Calculated properties

When Y3ScO6 (space group Ia-3) is calculated with DFT-HSE06, the formation energy is -3.7 eV per atom. When rhombohedral Hf₂IrAl₃(022̄1) surface (space group R3̄m, No. 166) is calculated with DFT-r2SCAN, the surface energy is 1.9 J/m². We ran DFT-r2SCAN on tetragonal Sc₃Ru₄Sn (space group P4/mmm, No. 123) and found that its volume is 16 Å³ per atom. We ran r2SCAN+rVV10 on cubic CsW₂O₆ (space group Fd3̄m, No. 227) and found that its formation energy is -2.4 eV per atom. When orthorhombic Rb₇NbBi₂Sb₂ (space group Imma, No. 74) is calculated with r2SCAN+rVV10, the calculated band gap is 0.6 eV. When hexagonal Ti₂SiN (space group P6₃/mmc, No. 194) (temperature: 300) is calculated with DFT-r2SCAN (remark: without scattering by electrons; metallic, and in good metals electrons carry most of the heat; the lattice part leaves out scattering by electrons, so may be too high), the lattice thermal conductivity in its best direction at 300 K by the Boltzmann equation in r2SCAN is 25.18 W/(m K), the mean lattice thermal conductivity with one isotope of each element at 300 K by the Boltzmann equation in r2SCAN is 22.78 W/(m K), the lattice thermal conductivity along a at 300 K by the Boltzmann equation in r2SCAN is 20.79 W/(m K), the lattice thermal conductivity along b at 300 K by the Boltzmann equation in r2SCAN is 20.79 W/(m K) and the lattice thermal conductivity along c at 300 K by the Boltzmann equation in r2SCAN is 25.18 W/(m K). When LiTaO2 (space group R3m) is calculated with DFT-HSE06 (remark: or more), the least vertical distance from the holes' band to the next, near its edge, in HSE06 is 3.00 eV. When hexagonal ErHgSn(112̄0) surface (space group P6₃/mmc, No. 194) is calculated with DFT-r2SCAN, the work function is 4.5 eV. When AlMoF6 (space group R-3) (temperature: 300, mass of: Al, mass: 184.0) is calculated with Boltzmann equation in r2SCAN+U+rVV10, with Al's mass set to 184 (remark: without scattering by spins), the mean lattice thermal conductivity at 300 K by the Boltzmann equation in r2SCAN+U, with one element's mass changed is 15.25 W/(m K), the lattice thermal conductivity in its best direction at 300 K by the Boltzmann equation in r2SCAN+U, with one element's mass changed is 18.60 W/(m K), the lattice thermal conductivity in its worst direction at 300 K by the Boltzmann equation in r2SCAN+U, with one element's mass changed is 13.57 W/(m K), the ratio of the best direction's lattice thermal conductivity to the worst's at 300 K by the Boltzmann equation in r2SCAN+U, with one element's mass changed is 1.37, the mean lattice thermal conductivity with one isotope of each element at 300 K by the Boltzmann equation in r2SCAN+U, with one element's mass changed is 15.30 W/(m K) and the lattice thermal conductivity along a at 300 K by the Boltzmann equation in r2SCAN+U, with one element's mass changed is 13.57 W/(m K). We ran DFT-r2SCAN on triclinic ruthenium monophosphide(001) surface (space group P1̄, No. 2) and found that its work function is 4.7 eV. We ran DFT-PBEsol on W2ReTc (space group Fm-3m) and found that its bulk modulus is 341 GPa. We ran DFT-r2SCAN on the (10-17) surface of PtCu6 (space group R-3m) and found that its surface energy is 1.6 J/m². We ran r2SCAN+U on orthorhombic divanadium pentoxide (space group P2₁2₁2₁, No. 19) and found that its formation energy is -2.3 eV per atom. In the lab, V2O5 (Pmmn) shows a formation enthalpy of -373 kcal/mol (298 K). When tetragonal HfZrN₂ (space group P4/mmm, No. 123) is calculated with linear response in r2SCAN, the electron-phonon coupling λ is 0.88. When triclinic (B₂P₃H₁₂)(BF₄) (space group P1, No. 1) is calculated with r2SCAN+rVV10, the formation energy is -0.8 eV per atom. We ran r2SCAN+rVV10 on cubic Rb₂Sn₂S₃ (space group I2₁3, No. 199) and found that its shear modulus is 3 GPa and its Young's modulus is 7 GPa. When rhombohedral Zr₅TaN₅H₂ (space group R3m, No. 160) is calculated with DFT-r2SCAN, the shear modulus is 116 GPa and the Young's modulus is 300 GPa. We ran DFT-r2SCAN on OI-titanium(IV) oxide (space group Pbca, No. 61) and found that its shear modulus is 120 GPa and its Young's modulus is 311 GPa. When TiO2 (rutile, P42/mnm) is measured, the Young's modulus is 290 GPa. When TiO2 (tetragonal) is measured, the shear modulus is 113 GPa (polycrystal, 293 K). We ran DFT-r2SCAN on hexagonal Sc₂Os₃Al (space group P6₃/mmc, No. 194) and found that its logarithmic mean energy of the phonons that couple in r2SCAN is 10.6 meV, its London penetration depth without defects in r2SCAN is 80 nm, its coherence length without defects in r2SCAN is 25 nm, its spread of the superconducting gap over the Fermi surface in r2SCAN is 50 % and its product of λ and the phonons' mean square energy in r2SCAN is 183 meV². When LiBe2AlS4 (space group I-42m) (temperature: 300) is calculated with Boltzmann equation in PET-MAD, on a structure that the potential relaxed and DFT didn't, the share of the lattice thermal conductivity that is tunnelling between modes at 300 K by the Boltzmann equation in a learned potential is 0.40 %, the share of the heat-carrying phonons' scattering that is by four-phonon collisions at 300 K by the Boltzmann equation in a learned potential is 6.0 %, the free path beyond which half of the heat is carried at 300 K by the Boltzmann equation in a learned potential is 146.0 nm, the lattice thermal conductivity along a at 300 K by the Boltzmann equation in a learned potential is 39.11 W/(m K), the lattice thermal conductivity along b at 300 K by the Boltzmann equation in a learned potential is 39.11 W/(m K) and the lattice thermal conductivity along c at 300 K by the Boltzmann equation in a learned potential is 43.04 W/(m K). We ran DFT-HSE06 on rhombohedral Cd₂HfNbO₆ (space group R3, No. 146) and found that its formation energy is -2.4 eV per atom. When rhombohedral Na₂Li₂BaBi₂ (space group R3̄m, No. 166) is calculated with G0W0 from r2SCAN (with r2SCAN's spin-orbit coupling added), the calculated least direct gap by G0W0 with spin-orbit coupling is 1.02 eV and the calculated excess of the least direct gap over the band gap by G0W0 with spin-orbit coupling is 0.24 eV. We ran DFT-r2SCAN on orthorhombic Pd₂B₂O₅(100) surface (space group Pmma, No. 51) and found that its ionization potential is 6.3 eV. When β'-samarium(III) molybdate is calculated with r2SCAN+U, the shear modulus is 28 GPa and the Young's modulus is 69 GPa. When orthorhombic CoSnTa₂O₈ (space group Cmmm, No. 65) is calculated with r2SCAN+U (remark: without LO-TO splitting), the highest zone-center phonon frequency is 827 cm⁻¹. We ran DFT-r2SCAN on hexagonal potassium fluoride (space group P6₃/mmc, No. 194) and found that its strongest infrared line is 194 cm⁻¹, its strength of the strongest infrared line is 188 km/mol per formula unit, its strength per volume of all the infrared lines is 7.80 km/mol per Å³, its share of the strongest infrared line in the strength of all is 65 % and its highest vibration at Γ, without the longitudinal shift is 288 cm⁻¹. In experiments on KF (Fm-3m), the highest zone-centre phonon is 185.8 cm⁻¹. We ran r2SCAN, from the Fermi surface on CaNd2Te8Se2 (space group P-4m2) and found that its mean plasma frequency is 7.04 eV. When tetragonal Ni₃ZnAl₂ (space group P4/mmm, No. 123) is calculated with DFT-r2SCAN, the volume is 12 Å³ per atom. When FeNi9 (space group P4/m) is calculated with DFT-r2SCAN, the largest atomic moment is 3.11 μB, the magnetisation is 1.03 T, the size of the spin polarisation at Fermi level is 72 % and the lead of parallel spins over the best other order is 44 meV per magnetic atom. Experiment gives Fe0.1Ni0.9 (alloy, Fm-3m) an ordered moment of 2.58 μB (polycrystal, for Fe, 298 K, disordered, neutron scattering) and a saturation moment per atom of 0.81 μB (magnetisation). We ran DFT-r2SCAN on tetragonal Cd₂TeS(201) surface (space group P4̄m2, No. 115) and found that its surface energy is 0.4 J/m². When orthorhombic LuYInSbO₇ (space group Imma, No. 74) is calculated with DFT-r2SCAN, the volume is 13 Å³ per atom. When tetragonal ScCuGa₄ (space group I4/mmm, No. 139) is calculated with DFT-PBEsol, the net magnetic moment is 0.0 μB per atom.